Simulation summary

compound  space group  case  measured  method  remark  volume [Å³ per atom]
V3Rh2Pt  P4/mmm  -  -  r2SCAN  -  13.6
Fe2Pt7  P-31m  +1% [0001] uniaxial strain  -  MACE-MPA-0 (machine-learned potential)  -  15.1
S  P21/c  under biaxial strain of -3.6% in the (100) plane  unstrained S (P21/c): volume 24.41 Å³/atom (diffraction)  rev-vdW-DF2  -  23.3
V5Te2  I4/mmm  -  -  HSE06+D3(BJ)  -  15.8
NaHSe  C2/m  -  -  LDA  doubtful: it relaxed to a cell whose proportions differ from the given one's by over 8%  20.9
TaCoSi  P4/nmm  -  -  r2SCAN  -  15.3
Co3Ni5Si4  P3m1  -  -  PBEsol  -  10.5
Co9ZnGa2  P4/mmm  -  -  PET-OMat-S (machine-learned potential)  -  11.6